Computed values

γ′-Ni3Al (Pm-3m), -0.8% biaxial strain in the (001) plane
functional: GGA-PBEsol
remark: without LO-TO splitting
highest-frequency Γ mode without LO–TO splitting: 349 cm^-1

Be2Zn3CdSeS3Te2 (P1)
functional: WC
remark: doubtful: it includes the strain energy of another functional's geometry
mixing energy relative to Be2Zn3CdSe4Te2 and Be2Zn3CdS4Te2 in the P1 structure: 8.444 meV per atom

ZrS3 (P21/m)
functional: r2SCAN+D3(BJ)
a: 5.134 Å
b lattice parameter: 3.633 Å
unit-cell parameter c: 8.981 Å
calculated density: 3.746 g cm⁻³
average nearest-neighbor distance: 2.332 Å
cell angle beta (conventional cell): 97.27 degrees
experiment: a = 5.134, b = 3.636, c = 9.003 Å (powder XRD, on the paper's own axes), density 3.66 g/cm³ (monoclinic, 298 K)

ScAl2CNO (R-3m)
functional: MACE-MPA-0 (machine-learned potential)
remark: without LO-TO splitting
highest-frequency Γ mode without LO–TO splitting: 680 cm^-1

KNa2SbO4 (I-42m)
functional: GGA-PBEsol
Voigt–Reuss–Hill shear modulus: 16.60 GPa
Young's modulus E in the Hill approximation: 43.36 GPa
elastic stiffness constant C11: 92.30 GPa
elastic stiffness constant C12: 23.71 GPa
elastic stiffness constant C13: 29.05 GPa

TaSnSe2 (P-6m2), -1.5% axial strain in the [1-100] direction
functional: r²SCAN
atomic volume: 23 Å³/atom

CsLiCdS2 (P3m1)
functional: GGA-PBEsol
static dielectric constant: 9

VNi5 (C2/m), +1.5% axial strain in the [001] direction
functional: optB86b-vdW
density of states N(E) averaged over approximately E_F ± 0.2 eV: 1.035 states/eV per atom

Cs2HgPbCl6 (Fm-3m)
functional: r²SCAN
atomic volume: 33 Å³/atom

L12 MnNi3 (Pm-3m), -2% axial strain in the [001] direction
functional: HISS
maximum spin magnetic moment on a single atom: 4.058 μ_B
experiment: unstrained MnNi3 (Pm-3m): ordered moment 3.5 μB (for Mn, roughly)

Mg3Cd5S8 (R3m)
functional: r²SCAN
remark: without LO-TO splitting
highest-frequency Γ mode without LO–TO splitting: 392 cm^-1

InAlBP3 (Cm)
functional: PBEsol+D3
isotropic aggregate V_P: 6.760 km s⁻¹
isotropic aggregate V_S: 3.840 km s⁻¹
elastic Debye temperature θ_D: 481.4 K